{"formula": "Sn2NiCu4Ag", "sg": "Pm", "xc": "r2SCAN", "shortest Sn–neighbor distance in the first coordination shell [angstrom]": 2.636, "longest center-to-vertex distance in the Sn coordination polyhedron [angstrom]": 2.978}
{"formula": "ordered Ge0.5Sn0.5Se2", "case": "atomically thin sheet, on the lattice of HfSnSe4", "xc": "PBEsol", "remark": "doubtful: the gap is so narrow that the bands may be crossed or inverted", "computed band gap E_g [eV]": 0.1}
{"formula": "cubic SrTiO3", "sg": "Pm-3m", "case": "+1% uniaxial strain along [001]", "observed": "SrTiO3 (Pm-3m): electron mass 1.5 mₑ (a cyclotron mass, at a low temperature, by quantum oscillations, on electron-doped single crystals)", "xc": "PBE", "average electron effective mass [m_e]": 0.59}
{"formula": "ordered VSSe0.5Te0.5", "sg": "P3m1", "case": "on the lattice of Mo2S2SeTe", "xc": "PBE", "electronic density of states near the Fermi level (within about 0.4 eV) [states/eV per atom]": 0.515, "spin polarization near the Fermi level [%]": -28.75, "maximum atom-resolved spin moment [Bohr magnetons]": 1.159}
{"formula": "ordered Sn0.5Ge2.5N4", "sg": "F-43m", "case": "+0.8% uniaxial strain along [001]", "xc": "PET-MAD-S 1.6 (machine-learned potential)", "mean atomic volume [A^3/atom]": 10}
{"formula": "NbSnPb2O6", "sg": "P4/mmm", "xc": "PBEsol", "electronic density of states near the Fermi level (within about 0.2 eV) [states/eV per atom]": 0.352}
{"formula": "CsCl-type RuAl", "xc": "LDA", "electronic density of states near the Fermi level (within about 0.2 eV) [states/eV per atom]": 0.753, "mean magnitude of the group velocity on the Fermi surface [10⁵ m/s]": 5.809}
{"formula": "Hf3SiO8", "sg": "Immm", "case": "+1.6% uniaxial strain along [010], other dimensions held", "xc": "PBE", "strain energy E_s [meV per atom]": 3.624, "axial stress under uniaxial loading (tensile positive) [GPa]": 6.608}
{"formula": "ordered Sn0.25Ge0.25Si0.5O2", "sg": "Imm2", "case": "+2% biaxial strain in the (001) plane", "xc": "PBEsol", "mean atomic volume [A^3/atom]": 10}
{"formula": "Ge2SiN4", "sg": "Cc", "case": "-1% biaxial strain in the (001) plane", "xc": "PBEsol", "computed minimum direct energy gap [eV]": 2.692}
{"formula": "ordered Hf0.5Zr0.5O2", "sg": "Pc", "xc": "rSCAN", "computed minimum direct energy gap [eV]": 4.717}
{"formula": "B1 cadmium telluride", "case": "-4.5% biaxial strain in the (001) plane", "xc": "revPBE", "electronic density of states near the Fermi level (within about 0.2 eV) [states/eV per atom]": 0.333, "mean magnitude of the group velocity on the Fermi surface [10⁵ m/s]": 6.378}
{"formula": "ordered PtGe0.5Si0.5", "sg": "Pmc21", "case": "-0.75% biaxial strain in the (001) plane", "xc": "MACE-MPA-0 (machine-learned potential)", "mean atomic volume [A^3/atom]": 16}
{"formula": "Co3EuSi2", "sg": "Imma", "xc": "PBE+U", "mean atomic volume [A^3/atom]": 14}
{"formula": "ordered ZnS0.4Se0.4Te0.2", "sg": "I-4m2", "xc": "HSE06", "computed minimum direct energy gap [eV]": 2.049}
{"formula": "PtNiSi4", "sg": "R-3m", "xc": "PET-OMat-S (machine-learned potential)", "remark": "without LO-TO splitting", "highest Γ-point phonon frequency [cm-1]": 361}